First-principles data

formula; space group; functional; result; expt.
Na2C2; Immm; LAK; average volume per atom 17.2 Å3/atom; volume = 18.05 Å³/atom (diffraction)
ordered GeSe0.8S0.2; C2/m; r²SCAN+rVV10; average volume per atom 23.4 Å3/atom; -
yttrium gold telluride Y4AuTe3; Cmmm; r²SCAN+rVV10; average volume per atom 28.5 Å3/atom; -
SnW2Se6; P312; r²SCAN+rVV10; enthalpy of formation -0.55 eV per atom; -